AgReO4 (I41/a): calculated and measured properties

Volume: lab: 14.18 Å³/atom (297 K, diffraction) | calculated: r²SCANh 13.95 Å³/atom; PET-OMat-S (machine-learned potential) 14.93 Å³/atom; GGA-PBE 15.06 Å³/atom; r²SCAN+rVV10 13.46 Å³/atom; GGA-PBEsol 13.45 Å³/atom; SevenNet-l3i5 (machine-learned potential) 15.15 Å³/atom; PBEsol+U 13.23 Å³/atom; PET-OMAD-S (machine-learned potential) 13.52 Å³/atom; LAK 14.4 Å³/atom; MACE-MPA-0 (machine-learned potential) 15.85 Å³/atom; HSE 14.89 Å³/atom; SevenNet-0+D3(BJ) (machine-learned potential) 14.4 Å³/atom; WC 13.54 Å³/atom; r²SCAN 13.89 Å³/atom
Density: lab: 6.933 g/cm³; 7.05 g/cm³ (298 K); 6.96 g/cm³ | calculated: r²SCAN 7.13 g/cm³; GGA-PBEsol 7.366 g/cm³; HSE 6.64 g/cm³; r²SCANh 7.11 g/cm³; GGA-PBE 6.58 g/cm³; r²SCAN+rVV10 7.36 g/cm³
Highest zone-center phonon (calculated without LO-TO splitting): lab: 943 cm⁻¹ (powder, Raman) | calculated: GGA-PBEsol 912.7 cm⁻¹; r²SCAN+rVV10 955 cm⁻¹; r²SCAN 958 cm⁻¹
Formation energy: lab: -176 kcal/mol, or -1.27 eV/atom (formation enthalpy, 298 K); -735.8 kJ/mol, or -1.271 eV/atom (formation enthalpy, evaluated thermochemical data); -736.38 kJ/mol, or -1.272 eV/atom (formation enthalpy) | calculated: r²SCAN -1.414 eV/atom; GGA-PBEsol -1.269 eV/atom; r²SCANh -1.383 eV/atom; MACE-MPA-0 (machine-learned potential) -1.428 eV/atom; HSE -1.246 eV/atom; GGA-PBE -1.293 eV/atom; SevenNet-0+D3(BJ) (machine-learned potential) -1.291 eV/atom; SevenNet-0 (machine-learned potential) -1.282 eV/atom; r²SCAN+rVV10 -1.426 eV/atom; SevenNet-l3i5 (machine-learned potential) -1.246 eV/atom
Bulk modulus: lab: 31 GPa | calculated: r²SCAN+rVV10 56 GPa; GGA-PBE 29.03 GPa; GGA-PBEsol 48.65 GPa; SevenNet-l3i5 (machine-learned potential) 25.31 GPa; r²SCAN 48 GPa
Lattice constant a: lab: 5.35 Å (scheelite type); 5.36 Å (tetragonal); 5.378 Å (scheelite) | calculated: r²SCAN 5.36 Å; GGA-PBE 5.585 Å; GGA-PBEsol 5.341 Å